Fe2NiGa (F-43m): theory against experiment

Lattice constant a. Calculations give 5.666 Å with DFT (PBEsol) and 5.721 Å with r2SCAN meta-GGA. Measurements give 5.776 Å (inverse Heusler, Hg2CuTi type, XRD refinement) and 5.796 Å (polycrystal, 298 K, X-ray diffraction).

Net moment. Calculations give 1.166 μB/atom with N12, 1.211 μB/atom with TPSS, 1.192 μB/atom with optB88-vdW, 1.327 μB/atom with r2SCAN meta-GGA, 1.19 μB/atom with DFT (PBEsol), 1.093 μB/atom with DFT-LDA, 1.246 μB/atom with r2SCAN-L, 1.177 μB/atom with WC, 1.204 μB/atom with PBEsol+SOC, 1.454 μB/atom with HSEsol, 1.254 μB/atom with MS-PBEl, 1.463 μB/atom with HSE06 hybrid DFT, 1.314 μB/atom with r2SCAN+rVV10 and 1.222 μB/atom with DFT (PBE). In the lab it is 1.222 μB (saturation moment per atom, inverse Heusler, Hg2CuTi type, SQUID magnetometry).